Formation energy: theory against experiment

AgF2 (Pbca). Calculations give -1.172 eV/atom with DFT-HSE06 and -1.139 eV/atom with DFT-PBE. Measurements give -87.3 kcal/mol, or -1.26 eV/atom (formation enthalpy, 298 K).

SnS (Pnma). Calculations give -0.49 eV/atom with DFT-PBE, -0.503 eV/atom with PET-OMAD-S (machine-learned potential), -0.523 eV/atom with vdW-DF-cx, -0.508 eV/atom with PET-MAD-S 1.6 (machine-learned potential), -0.495 eV/atom with DFT-PBEsol, -0.518 eV/atom with DFT (LDA), -0.451 eV/atom with SevenNet-0 (machine-learned potential) and -0.457 eV/atom with PET-OMat-S (machine-learned potential). Measurements give -105 kJ/mol, or -0.544 eV/atom (formation enthalpy), -100 kJ/mol, or -0.518 eV/atom (formation enthalpy, 298 K) and -100 kJ/mol, or -0.52 eV per atom (formation enthalpy).

SbCl3 (Pnma). Calculations give -1.083 eV/atom with r2SCAN+D4, -1.086 eV/atom with r2SCAN+D3 and -1.099 eV/atom with r2SCAN+rVV10. Measurements give -382.2 kJ/mol, or -0.9903 eV/atom (formation enthalpy, orthorhombic, 298 K), -377 kJ/mol, or -0.976 eV/atom (formation enthalpy) and -91.3 kcal/mol, or -0.99 eV/atom (formation enthalpy, 298 K).

Ni2P (P-62m). Calculations give -0.586 eV/atom with DFT (LDA), -0.443 eV/atom with r2SCAN0, -0.564 eV/atom with DFT-PBEsol, -0.542 eV/atom with DFT-HSE06, -0.506 eV/atom with r2SCAN+rVV10, -0.491 eV/atom with DFT-r2SCAN, -0.488 eV/atom with DFT-PBE and -0.4 eV/atom with LAK. Measurements give -44.17 kcal/mol, or -0.6385 eV/atom (formation enthalpy, 298 K).

Sr(BrO3)2·H2O (C2/c). Calculations give -0.81 eV/atom with DFT-r2SCAN and -0.862 eV/atom with r2SCAN+rVV10. Measurements give -1014 kJ/mol for Sr(BrO3)2(H2O), or -0.8758 eV/atom (formation enthalpy, monoclinic).

A-phase VO2 (P4/ncc). Calculations give -2.45 eV/atom with r2SCAN+U. In the lab it is -717.56 kJ/mol, or -2.479 eV/atom (formation enthalpy, A (low-temperature), 298 K).

A15 Mo3Si (Pm-3n). Calculations give -0.269 eV/atom with r2SCAN-L, -0.338 eV/atom with r2SCAN+rVV10, -0.319 eV/atom with DFT-PBE, -0.338 eV/atom with PBE0, -0.329 eV/atom with DFT-r2SCAN, -0.19 eV/atom with B3LYP, -0.372 eV/atom with DFT-PBEsol and -0.372 eV/atom with DFT (LDA). In the lab it is -122 kJ/mol, or -0.3161 eV/atom (formation enthalpy, molten-electrolyte EMF).

NbCl4 (C2/m). Calculations give -1.415 eV/atom with PBE+D3(BJ), -1.596 eV/atom with PET-MAD-S 1.6+D3(BJ) (machine-learned potential), -1.47 eV/atom with MACE-MPA-0+D3(BJ) (machine-learned potential), -1.477 eV/atom with rev-vdW-DF2, -1.744 eV/atom with vdW-DF-cx, -1.596 eV/atom with r2SCAN+D3(BJ)-ATM, -1.577 eV/atom with r2SCAN+D3(BJ) and -1.607 eV/atom with r2SCAN+D4. Experiment gives -694.5 kJ/mol, or -1.44 eV/atom (formation enthalpy, 298 K) and -695 kJ/mol, or -1.441 eV/atom (formation enthalpy, 298 K).